{"formula": "perovskite YTiO3", "sg": "Pnma", "xc": "r2SCAN+U", "remark": "without scattering by spins", "κ_ph,a (300 K, r2SCAN+U BTE) [W/(m·K)]": 6.33, "lattice contribution to the thermal conductivity along b at 300 K (Peierls–Boltzmann equation, r2SCAN with a Hubbard U correction) [W/(m·K)]": 5.81, "r²SCAN+U Boltzmann transport lattice thermal conductivity κ_lat along [001] at 300 K [W/(m·K)]": 5.96, "phonon thermal conductivity κ_ph in the direction where it is highest, from the Boltzmann equation with r2SCAN+U at 300 K [W/(m·K)]": 6.33, "r2SCAN+U BTE mean phonon thermal conductivity at 300 K neglecting phonon-isotope scattering [W/(m·K)]": 6.06}
{"formula": "Rh5Cu", "sg": "P-3m1", "case": "wavelength: 800, thickness: 10", "xc": "r2SCAN, for the best-conducting or the mean polarisation", "energy of the lowest-lying plasmon mode for the most conducting or the mean polarization [eV]": 9.44}
{"formula": "defect chalcopyrite ZnAl2Te4", "xc": "DFT (r2SCAN)", "BTE-calculated LTC along the a axis at 300 K using r2SCAN [W/(m·K)]": 6.00, "κ_L along b at 300 K (r2SCAN, phonon BTE) [W/(m·K)]": 6.00, "c-axis lattice thermal conductivity at 300 K from the Boltzmann transport equation with r2SCAN [W/(m·K)]": 6.58, "phonon mean free path at which the normalized cumulative κ_L reaches 0.5 (BTE with r2SCAN, T = 300 K) [nm]": 99.6, "average lattice thermal conductivity κ_L at 300 K without isotope scattering (Boltzmann transport equation, r2SCAN) [W/(m·K)]": 6.39, "r2SCAN BTE 4ph share of heat-carrying phonon scattering at T = 300 K [%]": 8.0}
{"formula": "HgGeS", "sg": "Pmmn", "xc": "r2SCAN+rVV10", "volumetric mass density [g cm⁻³]": 7.11, "formation energy with respect to competing phases [meV per atom]": 83, "atomization energy per atom [eV per atom]": 2.74, "DOS at the Fermi level [per eV per atom]": 0.05}
{"formula": "YCuIn2", "sg": "I4/mmm", "case": "gap: HSE06", "xc": "Meep, on PBEsol", "mask ΔBF between two pitches [nm]": 14.9, "dense L/S contrast of the mask [%]": 92.8}
{"formula": "LiNi3AlO5", "sg": "C2/m", "xc": "r2SCAN+U", "shear modulus [GPa]": 115, "modulus of elasticity [GPa]": 288}
{"formula": "Gd2 I2 Sn1", "sg": "R-3m", "xc": "r2SCAN+rVV10", "shear modulus [GPa]": 14, "modulus of elasticity [GPa]": 35}
{"formula": "Mg2 S3 Zn1", "sg": "Cmc21", "case": "temperature: 300, mass of: Zn, mass: 24.3", "xc": "Boltzmann equation in r2SCAN+rVV10, with Zn's mass set to 24.3", "relative coherence contribution to the lattice thermal conductivity at 300 K (BTE, r2SCAN, one element's mass changed) [%]": 1.00, "r2SCAN BTE 4ph share of heat-carrying phonon scattering at T = 300 K with mass substitution on one element [%]": 14.0, "phonon mean free path at 50% cumulative lattice thermal conductivity at 300 K (BTE, r2SCAN, one element's mass changed) [nm]": 84.8, "BTE-calculated LTC along the a axis at 300 K using r2SCAN with one element assigned a different mass [W/(m·K)]": 25.58, "b-direction κ_ph at 300 K from the Peierls–Boltzmann equation at the r²SCAN level, with one element assigned a different atomic mass [W/(m·K)]": 28.25, "r²SCAN Boltzmann transport lattice thermal conductivity κ_lat along c at 300 K with an artificial mass for one element [W/(m·K)]": 28.14}
{"formula": "Ge1 Hf1 Se3", "sg": "Pnma", "xc": "r2SCAN+rVV10", "net magnetic moment μ [Bohr magnetons per atom]": 0.00}
{"formula": "NdMoO4Br", "sg": "P-1", "xc": "Boltzmann equation in r2SCAN", "r2SCAN BTE coherent share of κ_lat at 300 K [%]": 29.67, "ratio of maximum to minimum directional lattice thermal conductivity at 300 K from the Boltzmann transport equation with the r2SCAN functional": 1.72, "κ_lat along the lowest-conductivity axis (T = 300 K, BTE, r²SCAN) [W/(m·K)]": 0.84, "r2SCAN BTE mode-averaged phonon linewidth normalized by frequency at 300 K [%]": 4.44, "directionally averaged lattice contribution to the thermal conductivity at 300 K (DFT, r2SCAN) [W/(m·K)]": 1.12}
{"formula": "Sc3As2S", "sg": "Immm", "case": "(103) surface", "xc": "r2SCAN+rVV10", "surface formation energy [J/m^2]": 0.86}
{"formula": "BaSnGe3O9", "sg": "P-6c2", "xc": "DFT (r2SCAN)", "formation energy [eV per atom]": -2.09}
{"formula": "ZrPd8In7", "sg": "Pm-3m", "xc": "DFT (r2SCAN)", "net magnetic moment μ [Bohr magnetons per atom]": 0.00}
{"formula": "Fe3 Ni2", "sg": "P4/mmm", "xc": "r2SCAN+rVV10", "maximum local magnetic moment [μB]": 2.92, "magnetization [T]": 2.02, "magnitude of the spin polarization at the Fermi level [%]": 58, "energy of the lowest non-ferromagnetic order relative to the ferromagnetic state [meV per magnetic atom]": 23, "measured": "Fe0.6Ni0.4 (alloy, Fm-3m): ordered moment 2.44 μB (polycrystal, for Fe, 298 K, disordered, neutron scattering); Fe0.6Ni0.4 (alloy, L1_0, P4/mmm): saturation magnetisation 1.847 T (film, partially ordered, alternate monolayer deposition)"}
{"formula": "Bi2 O5 Ti1", "sg": "Cmc21", "xc": "G₀W₀@r2SCAN, with spin-orbit coupling where it matters, at 300 K", "DOS mass of holes m_dh from G0W0 quasiparticle bands [m_e]": 1.62}
{"formula": "Ca1 F6 Pt1", "sg": "R-3", "xc": "DFT (r2SCAN)", "formation energy [eV per atom]": -2.59}
{"formula": "Al1 Mn1 Th1", "sg": "Imma", "xc": "r2SCAN+rVV10", "volumetric mass density [g cm⁻³]": 8.41, "formation energy with respect to competing phases [meV per atom]": -20, "atomization energy per atom [eV per atom]": 4.80, "DOS at the Fermi level [per eV per atom]": 0.86}
{"formula": "Ge2 W1", "sg": "P6222", "xc": "DFT (r2SCAN)", "net magnetic moment μ [Bohr magnetons per atom]": 0.00}
{"formula": "Sb1 Se1 Si1", "sg": "Pnna", "xc": "HSE06+D3", "net magnetic moment μ [Bohr magnetons per atom]": 0.00}
{"formula": "CdP2", "sg": "Pna21", "xc": "Boltzmann equation in the hybrid HSE06", "HSE06 BTE fraction of phonon thermal conductivity arising from intermode tunneling at 300 K [%]": 0.52, "ratio of κ_L along the most conductive direction to that along the least conductive at 300 K (Boltzmann transport, HSE06)": 1.15, "HSE06-BTE phonon thermal conductivity at 300 K, minimised over all directions [W/(m·K)]": 9.69, "HSE06 mean relative line width of the phonon modes at 300 K from the Peierls-Boltzmann equation [%]": 0.98, "mean phonon thermal conductivity at 300 K from Boltzmann transport with the HSE06 hybrid functional [W/(m·K)]": 10.19, "HSE06 mean lattice thermal conductivity κ_lat at 300 K including boundary scattering in 20 nm grains [W/(m·K)]": 1.5, "measured": "CdP2 (P43212): thermal conductivity 15 W/(m K) (single crystal, 300 K)"}
{"formula": "MgZn3O4", "sg": "Pm-3m", "xc": "r2SCAN+rVV10", "net magnetic moment μ [Bohr magnetons per atom]": 0.00}
{"formula": "MnP-type PdSi", "sg": "Pnma", "xc": "DFT (r2SCAN)", "r2SCAN square-wire resistivity ρ (w = 8 nm, T = 300 K, any SOC correction included) [uOhm cm]": 20.4, "r2SCAN Drude scattering time τ of electrons at 300 K, including any SOC correction [fs]": 11.0, "phonon-limited resistivity at 77 K from the Ziman formula (r2SCAN, including any spin-orbit correction) [uOhm cm]": 2.36, "bare plasma frequency from the r2SCAN functional, after any correction for spin-orbit effects [eV]": 5.47, "d ln ρ_e-ph/dT at T = 300 K (r2SCAN, SOC-corrected where applicable) [% per K]": 0.367, "ratio of the resistivity along the least conductive direction to that along the most conductive": 1.39}
{"formula": "Bi4Al2S9", "sg": "P-3c1", "xc": "HSE06+D3", "net magnetic moment μ [Bohr magnetons per atom]": 0.00}
{"formula": "CuGaI4", "sg": "I-4", "xc": "DFT (r2SCAN)", "computed bandgap [eV]": 2.06}